crystal & symmetry & case & theory & result \\
\hline
SrHf(BO3)2 & R-3 & - & HSE06 hybrid DFT & calculated smallest direct band-gap energy E$_{g}$,dir 7.19 eV \\
larnite (dicalcium silicate) & - & site: Ca1 & an estimate of Ce³⁺'s light (r²SCAN+U ΔSCF and a learned potential's force constants, scaled to measurement) & predicted energy of the 5d–4f luminescence of Ce³⁺ 3.17 eV \\
Tl$_{2}$BaSiS$_{4}$ & P2$_{1}$/c, monoclinic & - & r²SCAN+rVV10 & heat of formation -1.2 eV per atom \\
Lu3HfN4 & R-3m & - & r2SCAN meta-GGA & heat of formation -2.1 eV per atom \\